* monoclinic Ga$_{2}$NbSbO$_{8}$ (No. 8), Sn on the Ga site (site 2 of 2), 1 in 8: r2SCAN a-axis length 12.52 angstrom, unit-cell edge length b 3.840 angstrom, lattice constant c 6.658 angstrom, ⟨d⟩ from the doped site to its 6 NNs 2.055 angstrom, volume change per atom 2.368 %
* B2 TiRu, (110) face, 8.6 Å film: vdW-DF-cx vacuum work function 4.70 eV
* trigonal SrMg$_{2}$Sb$_{2}$ (No. 164), Al on the Mg site, 1 in 12: r2SCAN0 calculated largest eigenvalue gap in the neighborhood of the Fermi level 1.504 eV, calculated HOMO-LUMO gap 0.351 eV, total magnetization of the cell 0.999 μ_B, largest single-site spin moment (m$_{max}$) 0.082 μ_B
* CuZr2 (I4/mmm), (110) surface, 9.0 Å film: EAM (force field) γ$_{surf}$ 1.26 J/m2
* orthorhombic InGa$_{3}$As$_{4}$ (No. 38), neutral As vacancy defect (next to 3 Ga and 1 In), 32-atom cell, from the pure elements: PBE+D3(BJ) (remark: doubtful: it includes the strain energy of another functional's geometry) formation energy E$_{f}$ 2.28 eV
* monoclinic magnesium metasilicate (No. 12): PBEsol electron band mass 0.39 m_0
* monoclinic NbAsP (No. 12), neutral As-on-Nb antisite, 36-atom cell: r2SCAN DOS within ~0.4 eV of E$_{F}$ 0.228 states/eV per atom
* cubic Tl$_{2}$WCl$_{6}$ (No. 225), neutral W vacancy defect, 36-atom cell: r2SCAN+SOC (remark: doubtful) DOS within ~0.4 eV of E$_{F}$ 0.294 states/eV per atom
* orthorhombic AgAuS (No. 63), (100) face, 8.9 Å film: HSE06@PBE calculated bandgap 1.81 eV
* rhombohedral PbSnSTe (No. 160), Bi on the Sn site, 1 in 7: PBEsol a-axis length 4.332 angstrom, lattice constant c 20.92 angstrom, ⟨d⟩ from the doped site to its 6 NNs 3.009 angstrom, volume change per atom 0.403 %
* MgAl2 (P-3m1): PBEsol DOS within ~0.2 eV of E$_{F}$ 0.414 states/eV per atom
* rhombohedral GaAlPSb (No. 160), Sn on the Ga site, 1 in 7: PBEsol DOS within ~0.4 eV of E$_{F}$ 0.153 states/eV per atom
* triclinic Rb$_{2}$Au$_{2}$I$_{3}$Cl$_{3}$ (No. 1): r2SCAN average nearest-neighbor distance for chlorine atoms 2.326 angstrom
* trigonal In$_{6}$Ga$_{6}$TeS$_{2}$Se$_{9}$ (No. 157), Sb on the Se site (site 1 of 4), 1 in 9: PBE+D3(BJ) a-axis length 6.796 angstrom, lattice constant c 16.43 angstrom, ⟨d⟩ from the doped site to its 3 NNs 2.765 angstrom, volume change per atom 0.909 %
* Al2GaInSb4 (I-42m, tetragonal), neutral point defect Ga_{Al}, 32-atom supercell, referenced to the pure elements: LDA formation energy E$_{f}$ 0.13 eV
* tetragonal InAl$_{2}$PAs$_{2}$ (No. 119), (100) face, 10.1 Å film: PET-MAD-S 1.6 (machine-learned potential) γ$_{surf}$ 0.77 J/m2
* corundum-type diindium trioxide (No. 167): PBEsol cell volume per atom 12.7 Å^3/atom; vs measured: volume 12.61 Å³/atom (diffraction)
* orthorhombic LaSn$_{2}$ (No. 65), (100) face, 9.1 Å film: PBEsol (remark: doubtful) DOS within ~0.2 eV of E$_{F}$ 0.345 states/eV per atom
* Ti3VSi2C2 (P3m1), neutral Ti vacancy (site 2 of 3), 32-atom cell, from the pure elements: PBEsol (remark: doubtful) formation energy E$_{f}$ 5.22 eV
* HfVO$_{4}$, ultrathin sheet: PBEsol vacuum work function 5.99 eV
* Sr$_{2}$MgH$_{6}$, (10-10) thin film, about 9 Å thick (on the ordered crystal's own axes): PBEsol E$_{vac}$ − E$_{VBM}$ 2.78 eV
* tetragonal HfZrTi$_{2}$N$_{4}$ (No. 139), (100) face, 4.4 Å film: SevenNet-l3i5 (machine-learned potential) γ$_{surf}$ 1.20 J/m2
* triclinic Ga$_{6}$PAs$_{3}$Sb$_{2}$ (No. 1), neutral Ga-on-As antisite (site 3 of 3), 24-atom cell, from the pure elements: rSCAN (remark: doubtful: it includes the strain energy of another functional's geometry) formation energy E$_{f}$ 1.52 eV
* L11 NiCu, (10-10) face, 4.3 Å film: EAM (force field) γ$_{surf}$ 2.86 J/m2